Computed values

With LDA, we obtain for a 2D sheet of palladium selenite (isotropic in-plane strain of -1.5%) an ionization potential of 5.47 eV.
With SevenNet-0+D3(BJ) (machine-learned potential), we obtain for GeSi6C7 (space group R3m) a lowest optical phonon at the zone centre (negative if imaginary) of 90.67 cm⁻¹.
Calculations on ordered In0.5Ga0.5P (space group P3m1) with PBEsol yield a volume of 22.7 Å³ per atom.
Calculations on CoMnNi6 (space group Pmm2) (+2% uniaxial deformation along [010], cell otherwise fixed) with PBEsol yield a mean distance to the nearest neighbour of 2.461 Å, a shortest distance from Ni to its first shell of neighbours of 2.452 Å and a longest distance from Ni to its first shell of neighbours of 2.582 Å.
With GFN1-xTB (tight binding), we obtain for orthorhombic nickel monosilicide (space group Pnma) (biaxial ε∥ = +3%, (001) plane) (remark: doubtful: it relaxed to a cell whose proportions differ from the given one's by over 8%) a volume of 14.3 Å³ per atom. As measured, unstrained NiSi (Pnma) has a volume of 12.09 Å³/atom (diffraction).
Calculations on Ni2SiO4 (space group Fd-3m) (-1.2% biaxial strain in the (111) plane) with MACE-MPA-0 (machine-learned potential) yield an energy relative to the unstrained cell of 3.855 meV/atom and a mean in-plane stress, positive in tension of -5.478 GPa.
With PBEsol, we obtain for Cu5In3O4 (space group Cm) a shortest distance from O to its first shell of neighbours of 1.781 Å and a longest distance from O to its first shell of neighbours of 1.870 Å.
With rSCAN, we obtain for hexagonal diamond silicon (+2.4% uniaxial strain parallel to [0001]) a hole mass (harmonic mean over directions) of 0.260 m_e, an energy relative to the unstrained cell of 7.552 meV/atom and a uniaxial stress, positive in tension of 4.968 GPa. Experimentally, unstrained Si (Fd-3m) has a hole mass of 0.537 m_e.
Calculations on Cd2MgO3 (space group P-3m1) (biaxial ε∥ = -2%, (0001) plane) with GLLB-SC yield a calculated smallest direct gap of 1.964 eV.
With PW91, we obtain for Au6Rb4S5 (space group P31m) (remark: doubtful) a hole mass (harmonic mean over directions) of 2.463 m_e.
With PBEsol, we obtain for Na2H (space group P-3m1) a calculated band gap of 0.00 eV.
With PBE, we obtain for LiMoNbO6 (space group R3) a lowest optical phonon at the zone centre (negative if imaginary) of 120.9 cm⁻¹, a mean electronic relative permittivity of 5.734, a long-wavelength refractive index (mean over directions) of 2.395 and a birefringence (extraordinary less ordinary index) of -0.135.
Calculations on BaLi4MgSi2 (space group Pmm2) (biaxial ε∥ = -3.6%, (100) plane) with LDA yield an energy relative to the unstrained cell of 12.55 meV/atom and a mean in-plane stress, positive in tension of -3.015 GPa.
With LDA, we obtain for Al2GeO6Pb (space group P-3m1) (remark: doubtful: it includes the strain energy of another functional's geometry) a formation energy of -2.18 eV per atom.
With r²SCAN, we obtain for FeIr (space group R-3m) a net magnetic moment of 0.00 μB per atom.
Calculations on Al3CuNi3Pt (space group P4mm) with PBE yield a lattice constant a of 2.914 Å, a lattice constant c of 11.81 Å, a density of 8.538 g/cm³ and a mean distance to the nearest neighbour of 2.506 Å.